Formula; Space group; Case; Functional; Volume [Å³/atom]; expt.
Hg7Se6Te; R3m; under 2 GPa; r2SCAN meta-GGA; 29.3; -
La2Ni3Si; P-6m2; -; r2SCAN meta-GGA; 19.8; -
LaCu2InO4; P-3m1; (0001) biaxial strain, ε = +3%; vdW-DF-C09; 16.7; -
RbAlSi; P6_3/mmc; -; r2SCAN+D3(BJ); 29.9; -
Na4H4TeS3; Cm; -; r2SCAN+D3(BJ); 17.6; -
BiSbS2Te; P2/m; -; r2SCAN+D3(BJ); 27.9; -
Ba3BeN2O; P4/mmm; -; HSE06 hybrid DFT; 20.5; -
K2NaBi; F-43m; -; mBEEF; 35.1; -
CuGaBr4; C2; -; r2SCAN meta-GGA; 29.8; -
Pd3Pt3Cu2; Immm; -; PET-OMat-S (machine-learned potential); 14.5; -
HgZnSe2; Pna2_1; -; vdW-DF3-opt1; 25.7; -
HfTi2Ga; Pmmm; -; PET-MAD-S 1.6 (machine-learned potential); 17.7; -
Al2SbBi; I-42d; -; r2SCAN meta-GGA; 30.8; -
MgGeP2; I-42d; +1.6% uniaxial strain along [001]; DFT-LDA; 21.6; -
NbZrTa2Si2; Fmm2; -; GGA-PBEsol; 16.5; -
ZrGe2; Fddd; -; OFR2; 17.8; ZrGe2 (Cmcm): volume 17.78 Å³/atom (diffraction)